Calculations on PdMn2Sr2Sb4 (P4mm) with PBE yield a V/N of 25.9 Å^3/atom.
Calculations on EuBa3Br4F4 (P4mm) with r2SCAN yield a magnetization M of 0.58 μB per atom.
Calculations on CoScSi (Pnma) with r2SCAN yield a B0 of 147 GPa.
Calculations on Mn2Li4As3 (I4/mmm) with PBE yield a magnetization M of 0.00 μB per atom.
With HSE06, we obtain for NaCdAuO2 (C2/m) a theoretical smallest direct gap of 2.03 eV.
With r2SCAN, we obtain for CaCo2RhB2 (Cmmm) a V/N of 11.4 Å^3/atom.
With PBE, we obtain for VMnBeO7 (P21) a magnetization M of 0.00 μB per atom.
Calculations on Ba2AuAs (Cmcm) with r2SCAN yield a ρ of 6.70 g cm⁻³, a decomposition energy (negative if stable) of 166 meV/atom, a cohesive energy of 3.59 eV/atom and a DOS at EF of 0.09 per eV per atom.
Calculations on chromium oxyhydroxide (CrO(OH)) (R3m) with HSE06 yield a theoretical smallest direct gap of 4.92 eV.
With r2SCAN+rVV10, we obtain for TiMn3O6 (R3) a theoretical smallest direct gap of 0.83 eV.
With PBE, we obtain for SmNi2Zn (R-3m) a ρ of 8.68 g cm⁻³ and a DOS at EF of 0.58 per eV per atom.
With r2SCAN+U, we obtain for bismuth ferrite (BiFeO3) (R-3) a theoretical smallest direct gap of 2.43 eV.
Calculations on Mo2NiO6 (P42/mnm) with r2SCAN+U yield a ρ of 5.83 g cm⁻³ and a decomposition energy (negative if stable) of 21 meV/atom.
Calculations on Cu2Ni3La (P6/mmm) with r2SCAN yield a modulus of rigidity of 55 GPa and an elastic modulus (E) of 145 GPa.
Calculations on SnTaO2F3 (P-1) with r2SCAN+rVV10 yield a ρ of 5.66 g cm⁻³, a decomposition energy (negative if stable) of 73 meV/atom and a cohesive energy of 5.72 eV/atom.
With HSE06, we obtain for PdSCl (C2/m) a theoretical smallest direct gap of 2.13 eV.
With r2SCAN+U, we obtain for Ba2MnTiO6 (Fm-3m) a theoretical E_gap of 1.74 eV.
With r2SCAN, we obtain for UIrIn (P-62m) a magnetization M of 0.00 μB per atom.
With r2SCAN, we obtain for Ti8Co16Ga7C2 (I4/mmm) a theoretical E_gap of 0.00 eV.
Calculations on double perovskite OsInCa2O6 with r2SCAN yield a ρ of 6.53 g cm⁻³ and a cohesive energy of 5.42 eV/atom.
With r2SCAN, we obtain for PbFeO3 (R3) a formation energy per atom of -1.32 eV/atom.
With PBE, we obtain for Zn4Ni4La3 (Immm) a B0 of 75 GPa.
Calculations on Sn2InAgS6 (P-31m) with HSE06 yield a formation energy per atom of -0.43 eV/atom.
With r2SCAN, we obtain for PaB12 (Fm-3m) a magnetization M of 0.00 μB per atom.
With LDA against the same mixture, we obtain for Nb5Al3B (P63/mcm) (compare: mixture) an energy above the competing phase assemblage in the local-density approximation of 32 meV/atom.
With PBE, we obtain for L10 PdCr a ρ of 9.14 g cm⁻³, a decomposition energy (negative if stable) of 35 meV/atom, a cohesive energy of 3.94 eV/atom and a DOS at EF of 1.08 per eV per atom.
With r2SCAN+rVV10, we obtain for Na4SiSe4 (P-421c) a V/N of 24.8 Å^3/atom. When Na4SiSe4 (Pnma) is measured, the volume is 25.83 Å³/atom (294 K, diffraction).
With HSE06, we obtain for wurtzite aluminum phosphide a magnetization M of 0.00 μB per atom.
Calculations on MnMgLa2O6 (R-3) with r2SCAN+U yield a theoretical smallest direct gap of 3.18 eV.
Calculations on RbCsSe (F-43m) with HSE06 yield a theoretical E_gap of 2.66 eV.
Calculations on Fe3MnSbAs (P4mm) with r2SCAN yield a max. atomic moment of 3.81 μB, a spontaneous magnetization of 0.00 T, a magnitude of the spin polarisation P at the Fermi energy of 0.0 % and an energy gain of the FM state over the most stable alternative spin configuration of -4.8 meV per magnetic atom.
Calculations on half-Heusler PtHfGe with PBE yield a ρ of 12.55 g cm⁻³ and a cohesive energy of 6.18 eV/atom.